Q: What does DFT (LDA) give for TaAu4 in No. 87?
A: The DOS near EF (about ±0.2 eV) is 0.733 states/eV per atom.

Task: estimate the DFT (PBEsol) result for FeRh (iron rhodium) in No. 51 (remark: not the ground state).
Answer: DOS near EF (about ±0.2 eV) 1.588 states/eV per atom, spin polarization P close to the Fermi level 37.98 % and largest single-site spin moment (m_max) 1.827 μ_B
As measured, FeRh (CsCl structure, Pm-3m) has an ordered moment of 3 μB (for Fe, neutron scattering).

Q: What does hybrid DFT (HSE06) give for ScMn5 in No. 216 (remark: not the ground state)?
A: The DOS near EF (about ±0.2 eV) is 0.799 states/eV per atom, the spin polarization P close to the Fermi level is -38.31 % and the largest single-site spin moment (m_max) is 4.499 μ_B.

Task: estimate the TM result for AuB in No. 129.
Answer: DOS near EF (about ±0.2 eV) 0.340 states/eV per atom and avg. Fermi velocity vF 6.286 10⁵ m/s

Task: estimate the N12 result for Cu4MnSe4 in No. 121 (under an applied pressure of 4 GPa).
Answer: DOS near EF (about ±0.2 eV) 0.340 states/eV per atom, spin polarization P close to the Fermi level 99.82 % and largest single-site spin moment (m_max) 2.935 μ_B

Q: What does r2SCAN+D3(BJ) give for La3AlO in No. 221?
A: The DOS near EF (about ±0.2 eV) is 0.586 states/eV per atom.

Q: What does DFT (PBEsol) give for Sc2As in No. 189 (remark: doubtful: the average over energy may be far from the value at the Fermi level itself, and can even change the other way)?
A: The DOS near EF (about ±0.2 eV) is 1.241 states/eV per atom.

Q: What does DFT (r2SCAN) give for PdAlTe4 in No. 12 (-1.6% biaxial strain parallel to (001))?
A: The DOS near EF (about ±0.2 eV) is 0.421 states/eV per atom.

Q: What does DFT (PBEsol) give for Pb2Ge3 in R3m?
A: The DOS near EF (about ±0.2 eV) is 0.176 states/eV per atom, the arithmetic mean of the Voigt and Reuss shear moduli is 20.92 GPa, the Young's modulus (Voigt–Reuss–Hill average) is 54.24 GPa, the elastic tensor component C11 is 74.62 GPa, the elastic tensor component C12 is 27.11 GPa and the elastic tensor component C13 is 29.35 GPa.

Task: estimate the hybrid DFT (HSE06) result for ScMgPd6 in No. 123.
Answer: DOS near EF (about ±0.2 eV) 0.616 states/eV per atom

Task: estimate the MS2 result for PbGe4 in No. 160.
Answer: DOS near EF (about ±0.2 eV) 0.101 states/eV per atom

Task: estimate the HISS+SOC result for WTaN2 in No. 156.
Answer: DOS near EF (about ±0.2 eV) 0.570 states/eV per atom and avg. Fermi velocity vF 2.934 10⁵ m/s

Q: What does hybrid DFT (HSE06) give for TaGe in I41md?
A: The DOS near EF (about ±0.2 eV) is 0.675 states/eV per atom and the avg. Fermi velocity vF is 2.751 10⁵ m/s.

Q: What does DFT (PBEsol) give for LaYPdZn in No. 216?
A: The DOS near EF (about ±0.2 eV) is 0.721 states/eV per atom, the avg. Fermi velocity vF is 3.863 10⁵ m/s, the arithmetic mean of the Voigt and Reuss shear moduli is 20.18 GPa, the Young's modulus (Voigt–Reuss–Hill average) is 55.43 GPa, the elastic tensor component C11 is 98.18 GPa and the elastic tensor component C12 is 60.15 GPa.

Task: estimate the DFT (PBEsol) result for CaScSb in No. 129.
Answer: DOS near EF (about ±0.2 eV) 1.110 states/eV per atom, arithmetic mean of the Voigt and Reuss shear moduli 32.18 GPa, Young's modulus (Voigt–Reuss–Hill average) 80.08 GPa, elastic tensor component C11 88.56 GPa, elastic tensor component C12 31.80 GPa and elastic tensor component C13 32.28 GPa

Task: estimate the DFT (PBEsol) result for Sr2Ag2NiO2Se2 in I4/mmm.
Answer: DOS near EF (about ±0.2 eV) 0.497 states/eV per atom, spin polarization P close to the Fermi level -55.43 %, arithmetic mean of the Voigt and Reuss shear moduli 33.83 GPa, Young's modulus (Voigt–Reuss–Hill average) 88.20 GPa, elastic tensor component C11 127.7 GPa and elastic tensor component C12 91.49 GPa